TiAuAl (F-43m), (110) surface, 8.5 Å film / LDA (remark: doubtful: it includes the strain energy of another functional's geometry) / surface formation energy 2.18 J/m2
Ag2AlBSe4 (I-4), (100) surface, 11.5 Å film / PBEsol / ionization energy 5.56 eV
Mg3SnSe4 (I-42m, tetragonal), (100) surface plane, 15.4 Å film / HSE06 / calculated direct band gap 0.370 eV
Sn2GeSi (I212121, orthorhombic), Bi substitutional on Sn (BiSn) (next to 2 Ge and 2 Sn), 1 in 16 / LDA (remark: doubtful) / ΔE_sub 0.61 eV
Hf2Zr2VN5 (C2/m, monoclinic), (110) surface plane, 11.9 Å film / HISS / DOS near EF (about ±0.2 eV) 0.199 states/eV per atom / spin polarisation near the Fermi level 34.63 % / largest atomic spin magnetic moment 2.227 μ_B
HfMoGe (P31m, trigonal), Zr substitutional on Hf (ZrHf), 1 in 9 / r2SCAN / ΔE_sub -0.13 eV
MoWPd4 (Pmmn, orthorhombic) / r2SCAN / volume per atom 14.9 Å3/atom
MgInVCl6 (P312), (11-20) surface, 12.6 Å film / HSE06 / CBM depth below vacuum 5.02 eV
yttrium sesquisulfide (Pnma, orthorhombic), (010) surface plane, 5.7 Å film / r2SCAN / surface formation energy 0.90 J/m2
CaMgAgInSe4 (I-4, tetragonal) / r2SCAN / average electron effective mass 0.19 mₑ
wurtzite gallium monoarsenide, In substitutional on Ga (InGa), 1 in 18 / SevenNet-0 (machine-learned potential) / ΔE_sub 0.33 eV
Zr5Ag (P4/mmm, tetragonal), (101) surface plane, 9.2 Å film / r2SCAN / average nearest-neighbour interatomic distance 3.041 angstrom / extent of the slab's atomic coordinates along the surface normal 8.079 angstrom / minimum distance between any two atoms 2.994 angstrom
Mg2GaPN4 (Pmn21), S substituting for N (site 3 of 3), 1 in 16 / PBEsol (remark: doubtful: this method may have relaxed the cell to another structure than the given one) / calculated widest gap in the density of states around EF 2.228 eV
Sc3Ir2Co (P-3m1, trigonal), (10-10) surface plane, 3.9 Å film / r2SCAN (remark: doubtful) / surface formation energy 1.91 J/m2
ThCuAsO (P4/nmm, tetragonal), (100) surface plane, 7.9 Å film / SG4 / work function 3.06 eV
TiAuZn2 (Fm-3m, cubic), (110) surface plane, 8.7 Å film / PBEsol / surface formation energy 1.34 J/m2
CuFeSb (R3m, rhombohedral) / HSE06 / DOS near EF (about ±0.2 eV) 0.309 states/eV per atom / spin polarisation near the Fermi level -9.11 % / largest atomic spin magnetic moment 3.225 μ_B; vs experimental value: CuFeSb (P4/nmm): ordered moment 1.5 μB (for Fe, neutron powder diffraction)
LaZrTe3 (C2/m, monoclinic) / r2SCAN / DOS near EF (about ±0.4 eV) 0.524 states/eV per atom
Ti3Ag (P4/nmm, tetragonal), (100) surface plane, 5.7 Å film / HSE03 (remark: doubtful: it includes the strain energy of another functional's geometry) / surface formation energy 1.78 J/m2
CsScCdCl6 (P312, trigonal) / PBEsol / formation energy -1.85 eV atom⁻¹
Ta3In2Se6 (R32, rhombohedral), (10-11) surface plane, 5.0 Å film / r2SCAN / DOS near EF (about ±0.2 eV) 0.261 states/eV per atom
Nb2CuSi2 (Immm, orthorhombic) / PBEsol / lowest q = 0 optical phonon frequency ν_opt (minus sign if imaginary) 133.9 cm^-1
HfTaS2Se2 (P3m1), Cl substituting for S (next to 3 Hf), 1 in 8 / optB88-vdW (remark: doubtful: it includes the strain energy of another functional's geometry) / ΔE_sub 0.02 eV
BaCd2 (Imma, orthorhombic) / PBEsol / DOS near EF (about ±0.2 eV) 0.698 states/eV per atom